{"compound": "monoclinic RbKCaSnO4", "space_group": "No. 10", "system": "+1.5% equibiaxial strain in (001)", "method": "r2SCAN+rVV10+SOC", "average volume per atom [Å³ per atom]": 15}
{"compound": "hexagonal LaPd2Al3", "space_group": "No. 191", "method": "HSE12s", "average volume per atom [Å³ per atom]": 19, "observed": "volume = 18.51 Å³/atom (diffraction)"}
{"compound": "tetragonal SrGaP", "space_group": "No. 129", "method": "PBEsol+D3(BJ)", "average volume per atom [Å³ per atom]": 25}
{"compound": "RhGa3", "space_group": "Pm-3m", "method": "PBEsol", "average volume per atom [Å³ per atom]": 15, "observed": "RhGa3 (Cmc21): volume = 15.56 Å³/atom (diffraction)"}
{"compound": "orthorhombic Ga2NSb", "space_group": "No. 26", "system": "pressure: 8 GPa", "method": "PBEsol", "average volume per atom [Å³ per atom]": 17}
{"compound": "Ca3CoC4", "space_group": "C2/m", "system": "-1% biaxial strain in the (100) plane", "method": "HSE06", "average volume per atom [Å³ per atom]": 15}
{"compound": "AuLiCuPSe4", "space_group": "I-4", "system": "+1% uniaxial strain along [001]", "method": "HSE06", "average volume per atom [Å³ per atom]": 22}
{"compound": "rhombohedral ordered In0.25Ga0.75Te0.5Se0.5", "space_group": "No. 160", "system": "-0.5% equibiaxial strain in (0001)", "method": "r2SCAN+D4", "average volume per atom [Å³ per atom]": 29}
{"compound": "orthorhombic CsLiHgTe2", "space_group": "No. 67", "method": "r2SCAN", "average volume per atom [Å³ per atom]": 37}
{"compound": "MoSbBi", "space_group": "I4/mmm", "system": "at 4 GPa", "method": "r2SCAN+D3(BJ)", "average volume per atom [Å³ per atom]": 24}
{"compound": "orthorhombic Cu2HgTiSe2Te2", "space_group": "No. 42", "method": "r2SCAN", "average volume per atom [Å³ per atom]": 26}
{"compound": "wolframite-type scandium niobate", "system": "+1% equibiaxial strain in (001)", "method": "r2SCAN-L", "average volume per atom [Å³ per atom]": 12}
{"compound": "monoclinic ScInTe2", "space_group": "No. 8", "method": "PBEsol", "average volume per atom [Å³ per atom]": 29}
{"compound": "orthorhombic Lu2S2Te", "space_group": "No. 71", "method": "r2SCAN", "average volume per atom [Å³ per atom]": 28}
{"compound": "HfZrCGe", "space_group": "P-6m2", "method": "rev-vdW-DF2", "average volume per atom [Å³ per atom]": 16}
{"compound": "MgSbSe2I", "space_group": "C2/m", "method": "vdW-DF", "average volume per atom [Å³ per atom]": 31}